First-principles data

crystal, space group, method, mean atomic volume [Å3/atom], lab value
ErBO3, C2/c, HSE, 10.6, "volume = 10.79 Å³/atom (293 K, diffraction)"
AlGeO3, "P-31m, no. 162", HSEsol, 11.4, -
Cs3Au6Tl5 intermetallic, "Immm, no. 71", r²SCAN, 30.6, -
platinum thallium antimonide (Pt2TlSb3), "Pm, no. 6", r²SCAN, 24.2, -
cesium copper titanium selenide (CsCu3TiSe4), "P21/m, no. 11", r²SCAN+rVV10, 24.0, -
CaPd5, P6/mmm, r²SCAN, 17.9, volume = 16.15 Å³/atom (diffraction)
CuAl2Se3I, Cm, HSE, 25.7, -
Ga2Se2S, "Imm2, no. 44", rev-vdW-DF2, 24.1, -
ordered TiGe0.5Si1.5, "Pmmn, no. 59", r²SCAN, 14.7, -
barium gallium oxide (Ba6Ga2O), "P21/c, no. 14", r²SCAN, 38.7, -
thulium cadmium germanide (Tm2CdGe2), "P4/mbm, no. 127", r²SCAN, 21.3, -
ordered Cs0.5Na0.5Cd, "R3m, no. 160", vdW-DF3-opt2, 39.3, -
BaSrBiInO6, F-43m, r²SCAN+rVV10, 14.7, -
MgBeSe2, I-42d, r²SCAN+rVV10, 21.1, -
zincblende HgS, -, B3LYP, 27.5, volume = 25.05 Å³/atom (diffraction)
titanium tantalum nitride (Ti3TaN2), "Cmcm, no. 63", r²SCAN, 12.6, -
barium bismuth oxide (Ba3BiO), "Pm-3m, no. 221", r²SCAN+rVV10, 31.7, -
BaNa2GeO4, "I-42m, no. 121", r²SCAN, 14.8, -
Y3Te2S2, "C2/m, no. 12", r²SCAN, 28.1, -
wurtzite-derived MoZn3N4, -, r²SCAN, 12.1, "volume = 12.33 Å³/atom (295 K, diffraction)"
zirconium niobium oxide (Zr6Nb2O17), "C2, no. 5", r²SCANh, 10.7, -
YHf3Ir2, Pmc21, r²SCAN, 20.9, -
yttrium carbide (Y3C2), "P-3m1, no. 164", vdW-DF-cx, 20.3, -
scandium sulfide (Sc2S), "R-3m, no. 166", r²SCAN, 20.6, -